Simulation summary

Hf3Nb3Pd2 in Immm, orthorhombic was studied in r2SCAN+SOC, where its cell volume per atom equals 19 Å^3/atom.
Within GGA-PBEsol, Mg2NF in I41/amd, tetragonal (at 10 GPa) is found to have a cell volume per atom of 10 Å^3/atom. Measurements on Mg2NF (I41/amd) at ambient pressure find a volume of 11.00 Å³/atom (diffraction).